Simulation summary

[HSE06] LiLaSe₂ (lithium lanthanum selenide) (space group R3̄m): theoretical electronic band gap = 2.47 eV
[r2SCAN] Nb-W compound NbW₅ (space group Cmmm): theoretical electronic band gap = 0.00 eV
[HSE06] Ba₁₂La₇ScTi₈Nb₈O₆₀ (space group P3m1): theoretical electronic band gap = 4.08 eV
[DD-RSH-CAM with spin-orbit coupling] orthorhombic LaLuO₃: theoretical electronic band gap = 7.56 eV; vs measured: optical gap 5.6 eV (at an unstated temperature, on a single crystal)
[HSE06] MgSbS₂Cl (space group C2/m): theoretical electronic band gap = 2.75 eV
[r2SCAN] LaNi4Si (space group Cmmm): theoretical electronic band gap = 0.00 eV
[HSE06] KGe₃As₃ (space group Pnma): theoretical electronic band gap = 1.12 eV
[r2SCAN] Al3BC (space group P63/mmc): theoretical electronic band gap = 0.70 eV
[HSE06] clinoenstatite (MgSiO₃) (space group P2₁/c): theoretical electronic band gap = 6.73 eV; vs measured: MgSiO3 (enstatite, Pbca): band gap 8.8 eV (300 K, normal-incidence specular reflectance)
[HSE06] Cu2SnSeS2 (space group Cmc21): theoretical electronic band gap = 0.81 eV
[HSE06] Ruddlesden–Popper Sr₄Ti₃O₁₀: theoretical electronic band gap = 3.38 eV; vs measured: Sr4Ti3O10 (I4/mmm): band gap 3.39 eV (film, 49.3 nm, in the basal plane, ellipsometry and reflectivity)
[G0W0 with spin-orbit coupling] Hg3In2Se5S (space group R3): theoretical electronic band gap = 1.04 eV